- pyrochlore Lu₂Ti₂O₇, compare: structure: DFT-LDA volume in the local-density approximation 10.92 Å3/atom, formation energy in the local density approximation -3.653 eV atom⁻¹
- monoclinic Zr₂₄Au₁₀C₁₂PS (P2₁/m), compare: elements: DFT-LDA volume in the local-density approximation 15.96 Å3/atom, formation energy in the local density approximation -0.815 eV atom⁻¹, largest atomic magnetic moment in the local density approximation 0.00 μ_B
- hexagonal La₃TiSb₅ (P6₃/mcm), compare: elements: DFT-LDA volume in the local-density approximation 26.00 Å3/atom, formation energy in the local density approximation -1.063 eV atom⁻¹
- orthorhombic ZrMnAl (Imma), compare: structure: DFT-LDA volume in the local-density approximation 14.90 Å3/atom, formation energy in the local density approximation -0.314 eV atom⁻¹, largest atomic magnetic moment in the local density approximation 0.00 μ_B
- cubic TiWMn₂ (Fm3̄m), compare: elements: DFT-LDA volume in the local-density approximation 12.45 Å3/atom, formation energy in the local density approximation -0.236 eV atom⁻¹
- Co3CdN (Pm-3m), compare: elements: DFT-LDA volume in the local-density approximation 10.42 Å3/atom, formation energy in the local density approximation -0.160 eV atom⁻¹, largest atomic magnetic moment in the local density approximation 0.64 μ_B; vs expt.: volume 11.34 Å³/atom (diffraction)
- tetragonal TbFeSi (P4/nmm), compare: mixture: DFT-LDA (remark: 4f levels left out) volume in the local-density approximation 16.69 Å3/atom, formation energy in the local density approximation -0.696 eV atom⁻¹
- orthorhombic BaFeO₄ (Pnma), compare: mixture: DFT-LDA volume in the local-density approximation 14.00 Å3/atom, formation energy in the local density approximation -2.019 eV atom⁻¹, largest atomic magnetic moment in the local density approximation 1.11 μ_B; vs expt.: volume 15.08 Å³/atom (diffraction)